- C (Fd-3m, No. 227), +1% biaxial strain parallel to (001): GLLB-SC mh* (harmonic average over directions) 0.333 m₀; vs measured: unstrained C (diamond, Fd-3m): hole mass 0.75 m_e (Hall effective mass)
- hexagonal La2O3, P = 4 GPa: PBEsol (remark: without LO-TO splitting) top zone-centre optical mode 451 cm-1; vs measured: La2O3 (P-3m1) at ambient pressure: highest zone-centre phonon 408 cm⁻¹ (single crystal, Raman spectroscopy)
- ordered Cs0.75Rb0.25F (Pm-3m, No. 221): PBEsol calculated density 4.562 g cm⁻³, mean nearest-neighbour (NN) spacing 2.943 Å, lattice parameter a 5.886 Å, mean Cs–neighbor distance (6 nearest neighbors) 2.943 Å, mean Rb–neighbor distance (6 nearest neighbors) 2.943 Å
- CuAu-ordered Ga0.5Al0.5N (P-4m2, No. 115), +2.4% biaxial strain parallel to (001), zero out-of-plane strain: PET-OMat-S (machine-learned potential) strain energy Es 15.55 meV/atom, average in-plane stress (tensile positive) 8.825 GPa
- diamond cubic Sn, uniaxial strain ∥ [110]: -2.4%: PET-OMAD-S (machine-learned potential) strain energy Es 3.395 meV/atom, stress along the uniaxial loading direction (positive for tension) -1.278 GPa
- palladinite (OPd), P = 15 GPa: PBE (remark: without LO-TO splitting) top zone-centre optical mode 617 cm-1; vs measured: OPd (P42/mmc) at ambient pressure: highest zone-centre phonon 651 cm⁻¹ (B1g, highest of Raman-active modes only, Raman scattering)
- ordered In0.5Al0.5P (P-4m2, No. 115), -3.6% strain along [100], no Poisson relaxation: r2SCAN strain energy Es 14.33 meV/atom, stress along the uniaxial loading direction (positive for tension) -5.620 GPa
- L21 InPd2Sc: rev-vdW-DF2 volume 17.6 A^3/atom
- AsGa4PSb2 (I-42m, No. 121): PET-OMat-S+D3(BJ) (machine-learned potential) (remark: without LO-TO splitting) top zone-centre optical mode 324 cm-1
- δ-AlHO2 (Pmn21, No. 31), +1.5% biaxial strain parallel to (001): PBE me* 0.38 m₀
- BaSi4 (I4/mmm, No. 139), same cell size and shape as BaAl4: PBEsol mean nearest-neighbour (NN) spacing 2.701 Å, average distance from the Si site to the atoms in its nearest-neighbour shell 2.599 Å
- antifluorite Mg2Pb: SCAN min. optical phonon freq. at Γ (imag. as negative) 174.2 cm-1